Simulation summary

- cubic BAs in F$\bar{4}$3m, carriers: holes: PBEsol, with HSE06's band energies μ$_{h}$ (best axis, full matrix elements) 2400 cm²/Vs, p-type weighted mobility μ$_{p}$(m$_{d}$*/m$_{0}$)^(3/2) 990 cm²/Vs, hole momentum relaxation time 480 fs, abs(S) at n$_{h}$ = 10¹⁸ cm⁻³ (same model) 360 uV/K, acoustic-phonon contribution to the hole resistivity, to the nearest 5% 50 %, valence-band DOS mass m*$_{DOS}$ based on HSE06 band energies 0.56 m_0
- tetragonal LiHoMgWN$_{4}$ in I$\bar{4}$: DFT (r2SCAN) highest piezoelectric coupling k² for thickness-longitudinal vibration 1.9 %, piezoelectric charge coefficient d$_{33}$ along the direction of its maximum 6.0 pC/N, maximum longitudinal piezoelectric constant e$_{33}$ 0.56 C/m², maximum effective transverse piezoelectric coefficient e$_{31}$,f 1.19 C/m², piezoelectric voltage coefficient g$_{33}$ along the direction of its maximum 54.6 mV m/N, highest thin-film figure of merit for energy harvesting (e31,f²/ε) 15.3 GPa
- trigonal Ni$_{15}$Ti$_{4}$O$_{24}$ in P$\bar{3}$m1: r²SCAN+DMFT at 600 K with no U on the anions, paramagnetic, at long wavelengths n(ω→0) from DMFT 2.22
- orthorhombic Sc$_{2}$WO$_{6}$ in Pbcn: r²SCANh heat of formation -3.21 eV per atom
- hexagonal ScW$_{2}$C$_{3}$ in P6$_{3}$/mcm: r²SCAN with the coupling to phonons r2SCAN Sommerfeld coefficient 1.42 mJ/(mol K²)
- orthorhombic Li$_{2}$Mg$_{2}$S$_{3}$ in Imm2: HSE06+D3 calculated E$_{gap}$ 4.52 eV
- rhombohedral Ru$_{4}$Te$_{7}$Se in R3, wavelength: 670, thickness: 2500, diameter: 30, bias: 5, gap: HSE06, bands: semilocal: HSE06, with r²SCAN's spin-orbit correction calculated energy gap of the photodiode's absorbing layer 0.84 eV
- NiCu2ZnGa in I4mm, (103) surface, no spin: DFT (r2SCAN) surface energy γ 1.54 J/m²
- (111)-oriented cubic Ta$_{3}$Cu surface in Pm$\bar{3}$n: DFT (r2SCAN) work function φ 3.91 eV
- beta-Mg$_{2}$Si: DFT (r2SCAN) net spin moment 0.00 Bohr magnetons per atom
- hexagonal AlBO$_{3}$ in P6$_{3}$22: GW (G0W0@r²SCAN) calculated E$_{gap}$ 6.92 eV
- rhombohedral Ga$_{3}$AlO$_{6}$ in R$\bar{3}$, wavelength: 193, thickness: 1200, diameter: 40, bias: 3, gap: HSE06, bands: semilocal: HSE06, with r²SCAN's spin-orbit correction calculated energy gap of the photodiode's absorbing layer 4.83 eV
- olivine LiNiAsO$_{4}$: r²SCAN+U density 4.59 g cm⁻³, E$_{compound}$ − E$_{competing}$ phases 5 meV per atom
- orthorhombic NiGe in Cmcm: DFT (r2SCAN) bulk elastic modulus 149 GPa
- tetragonal YPaO$_{4}$ in P4/mmm: hybrid DFT (HSE06) calculated lowest direct bandgap 4.40 eV, density 8.37 g cm⁻³, E$_{compound}$ − E$_{competing}$ phases -148 meV per atom
- tetragonal Ba$_{2}$ZnGa$_{7}$ in P$\bar{4}$m2: anisotropic Eliashberg theory in r²SCAN anisotropic Eliashberg Tc with the r2SCAN functional (incl. SOC correction, if any) 0.1 K
- orthorhombic Na$_{2}$AuBi in Cmcm: hybrid DFT (HSE06) calculated E$_{gap}$ 0.65 eV
- (NH4)3PbBiGe2Te4F4 in R3m: optB86b-vdW density 4.60 g cm⁻³, E$_{compound}$ − E$_{competing}$ phases 32 meV per atom
- cubic TaRuOsIn in F$\bar{4}$3m: r²SCAN+rVV10 heat of formation -0.30 eV per atom
- Hf6Al2O in Fm-3m: DFT (r2SCAN) density 11.42 g cm⁻³, cohesive energy per atom 6.15 eV per atom, DOS at E$_{F}$ 0.048 per eV per atom
- hexagonal MoSe$_{2}$ in P6$_{3}$/mmc: HSE06+D3 calculated lowest direct bandgap 2.01 eV, calculated E$_{g}$ (with SOC) 1.11 eV, density 7.46 g cm⁻³, E$_{compound}$ − E$_{competing}$ phases -240 meV per atom; vs lab value: smallest direct gap = 1.69 eV (2H, single crystal, 77 K, A exciton series limit, E perpendicular to c, exciton absorption series), band gap = 1.1 eV (2H, indirect, bulk), density = 6.9 g/cm³ (2H)
- (10$\bar{1}$2)-oriented hexagonal Zr$_{4}$BeB$_{7}$ surface in P6/mmm: DFT (r2SCAN) surface energy γ 3.43 J/m²
- cubic CaO in Fm$\bar{3}$m, temperature: 300, grain: 20: Boltzmann equation in PET-MAD, on a structure that the potential relaxed and DFT didn't average lattice thermal conductivity at 300 K for a grain size of 20 nm (BTE, machine-learning potential) 10.10 W/m-K
- (2$\bar{1}$$\bar{1}$3)-oriented rhombohedral Zr$_{8}$Tc surface in R$\bar{3}$: DFT (r2SCAN) surface energy γ 1.70 J/m²
- trigonal MgV$_{2}$O$_{3}$ in P$\bar{3}$m1, temperature: 300, mass of: Mg, mass: 50.9: Boltzmann equation in r²SCAN+U, with Mg's mass set to 50.9 (remark: without scattering by spins) r2SCAN+U phonon thermal conductivity in the b direction at 300 K from the Boltzmann transport equation with one element's atomic mass changed 28.28 W/m-K, r²SCAN+U Boltzmann transport lattice thermal conductivity κ$_{lat}$ along c at 300 K with one element assigned a different mass 24.12 W/m-K
- tetragonal TaB$_{2}$ in I4$_{1}$/amd: DFT (r2SCAN) bulk elastic modulus 321 GPa; vs lab value: TaB2 (AlB2-type hexagonal, P6/mmm): bulk modulus = 336.3 GPa (powder, equation of state from high-pressure X-ray diffraction)
- tetragonal MgZnS$_{2}$ in P$\bar{4}$m2, temperature: 300: DFT (r2SCAN) κ$_{ph}$ ∥ c (300 K, BTE, r2SCAN) 15.11 W/m-K
- cubic Ba$_{4}$Ga$_{6}$O$_{12}$Te in I$\bar{4}$3m: DFT (r2SCAN) net spin moment 0.00 Bohr magnetons per atom
- orthorhombic GeSbS in Pnna: HSE06+D3 net spin moment 0.00 Bohr magnetons per atom
- FePt2SbO8 in Cmmm: r²SCAN+U mean atomic volume 11.0 Å³/atom
- monoclinic MgWO$_{4}$ in C2/m: r²SCANh calculated lowest direct bandgap 4.47 eV, calculated E$_{g}$ (with SOC) 3.96 eV, density 5.98 g cm⁻³, E$_{compound}$ − E$_{competing}$ phases 36 meV per atom; vs lab value: MgWO4 (P2/c): density = 6.89 g/cm³; MgWO4 (wolframite, P2/c): band gap = 4.06 eV (direct, optical absorption); MgWO4 (wolframite, monoclinic, P2/c): band gap = 4.06 eV
- monoclinic Na$_{2}$AgAl$_{3}$Se$_{6}$ in C2/c: DFT (r2SCAN) density 3.95 g cm⁻³, E$_{compound}$ − E$_{competing}$ phases 3 meV per atom, cohesive energy per atom 3.64 eV per atom